Simulation summary

rVV10 gives C14H12N2Se4 in P-1 an average volume per atom of 11.1 Å³/atom. DFT-HSE06 predicts that monoclinic AlTa2W5 in Pm has an average volume per atom of 16.2 Å³/atom. WC predicts that MnWO4 in P2/c has an average volume per atom of 11.3 Å³/atom. As measured, MnWO4 (P2/c) has a volume of 11.53 Å³/atom (diffraction). DFT-r2SCAN gives orthorhombic Mg5In in Amm2 a Debye characteristic temperature from elastic data of 306.0 K. r2SCANh predicts that orthorhombic Zn3STe2 in Imm2 has a theoretical band-gap energy of 2.12 eV. GW (G0W0@LDA) gives Ba2TlPCl2 in P-6m2 (-2.25% uniaxial strain along [1-100]) a theoretical band-gap energy of 1.39 eV. SevenNet-0 (machine-learned potential) gives orthorhombic K2CdSi in Cmcm a Hill shear modulus of 8.58 GPa, an isotropic Young's modulus in the Voigt–Reuss–Hill (VRH) scheme of 22.26 GPa, a Voigt-Reuss-Hill Poisson ratio ν_VRH of 0.297, a vL (polycrystal) of 3.293 km/s, a vt (polycrystal) of 1.768 km/s and a Debye characteristic temperature from elastic data of 183.1 K. optPBE-vdW predicts that orthorhombic Nb3B4 in Immm (+3.6% [100] uniaxial strain) has a density of states within about 0.2 eV of the Fermi energy of 0.299 states/eV per atom. DFT-PBEsol predicts that tetragonal Sc4FeCo in P4/mmm has an enthalpy of formation of -0.20 eV/atom. DFT-PBEsol predicts that monoclinic ZrTiN2 in C2/m has an average volume per atom of 10.6 Å³/atom. optB88-vdW gives orthorhombic CBr4N2S3 in Pna2_1 (remark: doubtful) an average electron effective mass of 6.80 m_0. MN15-L gives trigonal ScAl6GaN8 in P3m1 a strong-absorption edge at α = 10 × 10⁴ cm⁻¹ of 4.481 eV, an optical reflectivity at a wavelength of 589 nm of 13.88 %, a real part of the complex refractive index at 589 nm of 2.187, a k (589 nm) of 0.000, a real part of the complex refractive index at 193 nm of 2.709 and a k (193 nm) of 0.707.